AMSET without the carriers' screening of phonons (r2SCAN's bands fitted to HSE06's, with spin-orbit coupling) predicts that kesterite ZnAg2GeS4 has a relative contribution of polar optical phonons to hole scattering in the pure crystal at 600 K of 86 %, an AMSET peak σS² along the most favorable axis divided by σS² along the least favorable axis at equal p-type doping and 600 K of 1.6, an AMSET best-axis power factor S²σ at optimal hole doping at 600 K of 13.4 μW/(cm K²), a hole conductivity σ_p from AMSET (10¹⁹ holes/cm³, 600 K) of 6 S/cm and a μ_p from AMSET at 600 K and 10¹⁹ holes/cm³ of 4 cm²/(V s).
r2SCAN+rVV10 predicts that In4Sb3As [#215] has a net spin moment of 0.00 μB/atom.
HSE gives Mg2OS [Pmmn] a theoretical minimum direct band gap of 4.37 eV.
r²SCAN gives orthorhombic RuB2 an atomic volume of 9.0 Å³ per atom. In the lab, it shows a volume of 8.97 Å³/atom (diffraction).